DFT-r2SCAN predicts that Rb2K3IO6 (C2/m) has a calculated lowest direct bandgap including spin-orbit interaction of 2.52 eV.

r2SCAN+rVV10 predicts that Sr$_{2}$GaSbTe$_{5}$ (Cmc2$_{1}$) has a calculated lowest direct bandgap including spin-orbit interaction of 0.86 eV.

r2SCAN+rVV10 gives C11H11ClN2Sn (P-1) a calculated lowest direct bandgap including spin-orbit interaction of 2.20 eV.

DFT-r2SCAN gives Ca$_{2}$H$_{2}$Te (I4/mmm) a calculated lowest direct bandgap including spin-orbit interaction of 1.87 eV.

r2SCAN+rVV10 predicts that C$_{12}$H$_{14}$Cl$_{2}$Te (P-1) has a calculated lowest direct bandgap including spin-orbit interaction of 3.12 eV.

DFT-r2SCAN predicts that NaSr$_{2}$AcO$_{4}$ (P2/m) has a calculated lowest direct bandgap including spin-orbit interaction of 3.15 eV.

r2SCAN+rVV10 gives Ba$_{5}$PbS$_{6}$ (C2/m) a calculated lowest direct bandgap including spin-orbit interaction of 2.72 eV.

DFT-r2SCAN predicts that AuRhS$_{2}$ (P2/c) has a calculated lowest direct bandgap including spin-orbit interaction of 0.37 eV.

r2SCAN+rVV10 predicts that Li$_{2}$TlSbBr$_{6}$ (R-3) has a calculated lowest direct bandgap including spin-orbit interaction of 2.22 eV.

DFT-r2SCAN gives PbTeO$_{4}$ (C2/c) a calculated lowest direct bandgap including spin-orbit interaction of 2.43 eV.

r2SCAN+rVV10 gives MgTe (P4/m) a calculated lowest direct bandgap including spin-orbit interaction of 3.14 eV. In experiments on MgTe (F-43m), the band gap is 3.67 eV (2 K).

r2SCAN+rVV10 predicts that Rb$_{2}$KPaSe$_{4}$ (P2/m) has a calculated lowest direct bandgap including spin-orbit interaction of 1.31 eV.